Simulation summary

When BaPtO2 in Cmcm is calculated with r²SCAN (remark: has imaginary modes; without LO-TO splitting), the highest zone-center phonon is 555 cm⁻¹. When Pb2GdAl3O8 in Pn-3m is calculated with r²SCAN (remark: without LO-TO splitting), the highest zone-center phonon is 991 cm⁻¹. We ran r²SCAN on BBaFO3Zn in P-6, hexagonal (remark: without LO-TO splitting) and found that its highest zone-center phonon is 1252 cm⁻¹. When BaCaPb in Pnma is calculated with r²SCAN (remark: without LO-TO splitting), the highest zone-center phonon is 167 cm⁻¹. When C6H15NO8 in P2_1, monoclinic is calculated with r2SCAN+rVV10 (remark: without LO-TO splitting), the highest zone-center phonon is 3425 cm⁻¹. When CuMgP2O7 in P-1 is calculated with r²SCAN (remark: without LO-TO splitting), the highest zone-center phonon is 1190 cm⁻¹. When BaCo4O12Sb2 in I4/m, tetragonal is calculated with r2SCAN+U (remark: without LO-TO splitting), the highest zone-center phonon is 804 cm⁻¹. We ran PBEsol+U on GeO24P6Ta3 in R3, rhombohedral (remark: without LO-TO splitting) and found that its highest zone-center phonon is 1227 cm⁻¹. When F5Na2Ni in C2/c, monoclinic is calculated with r2SCAN+U (remark: without LO-TO splitting), the highest zone-center phonon is 618 cm⁻¹. When BaSb2S4 in P21/c is calculated with r2SCAN+rVV10 (remark: without LO-TO splitting), the highest zone-center phonon is 348 cm⁻¹. We ran r²SCAN on Ba7F8In2Se6 in C2/m, monoclinic (remark: without LO-TO splitting) and found that its highest zone-center phonon is 311 cm⁻¹. When post-perovskite CoF3Na is calculated with r2SCAN+U (remark: without LO-TO splitting), the highest zone-center phonon is 469 cm⁻¹. In the lab, FeSi (cubic B20, P213) shows a highest zone-centre phonon of 436 cm⁻¹ (Raman scattering). We ran r²SCAN on B2 iron monosilicide (remark: without LO-TO splitting) and found that its highest zone-center phonon is 335 cm⁻¹. We ran r2SCAN+rVV10 on BiF8Ir in P2_1/m, monoclinic (remark: has imaginary modes; without LO-TO splitting) and found that its highest zone-center phonon is 687 cm⁻¹. When Ba2CaO6Pd3 in Fmmm, orthorhombic is calculated with r²SCAN (remark: without LO-TO splitting), the highest zone-center phonon is 576 cm⁻¹. When VSe4 in C2/c is calculated with r2SCAN+rVV10 (remark: without LO-TO splitting), the highest zone-center phonon is 343 cm⁻¹. When wurtz-stannite Ag2CdGeS4 is calculated with r²SCAN (remark: without LO-TO splitting), the highest zone-center phonon is 385 cm⁻¹. We ran r2SCAN+rVV10 on CuGeLa3Se7 in P6_3, hexagonal (remark: without LO-TO splitting) and found that its highest zone-center phonon is 300 cm⁻¹. When BaCF2MnO3 in P6_3/m, hexagonal is calculated with r2SCAN+U (remark: without LO-TO splitting), the highest zone-center phonon is 1465 cm⁻¹. We ran r2SCAN+rVV10 on P2S3Se3Sn in R3, rhombohedral (remark: without LO-TO splitting) and found that its highest zone-center phonon is 543 cm⁻¹. When CrGaO6Te in P4_2nm, tetragonal is calculated with r2SCAN+U (remark: without LO-TO splitting), the highest zone-center phonon is 792 cm⁻¹. When BaCuO3Y in Cmcm, orthorhombic is calculated with r²SCAN (remark: without LO-TO splitting), the highest zone-center phonon is 661 cm⁻¹. When AgErTe2 in P-42_1m, tetragonal is calculated with r2SCAN+rVV10 (remark: without LO-TO splitting), the highest zone-center phonon is 154 cm⁻¹. We ran r²SCAN on Ba2BiNbO6 in R-3, rhombohedral (remark: without LO-TO splitting) and found that its highest zone-center phonon is 752 cm⁻¹. When MgPtSr in Pnma, orthorhombic is calculated with r²SCAN (remark: without LO-TO splitting), the highest zone-center phonon is 245 cm⁻¹. We ran r²SCAN on B4S7Sr in Pmn2_1, orthorhombic (remark: without LO-TO splitting) and found that its highest zone-center phonon is 783 cm⁻¹. We ran r²SCAN on Al2BLaRu2 in P4/mmm, tetragonal (remark: without LO-TO splitting) and found that its highest zone-center phonon is 545 cm⁻¹. We ran r2SCAN+rVV10 on alpha-Rb2Te in Pnma (remark: without LO-TO splitting) and found that its highest zone-center phonon is 108 cm⁻¹. We ran r²SCAN on Ba4SrO5 in I4/m (remark: without LO-TO splitting) and found that its highest zone-center phonon is 309 cm⁻¹. When Al3CaLaO7 in Cmm2, orthorhombic is calculated with r²SCAN (remark: without LO-TO splitting), the highest zone-center phonon is 926 cm⁻¹. When Pb3(PO4)2 (trilead bis(orthophosphate)) in C2/c, monoclinic is calculated with r²SCAN (remark: without LO-TO splitting), the highest zone-center phonon is 1053 cm⁻¹. When O9SrV4 in P4/n, tetragonal is calculated with r2SCAN+U (remark: without LO-TO splitting), the highest zone-center phonon is 1035 cm⁻¹.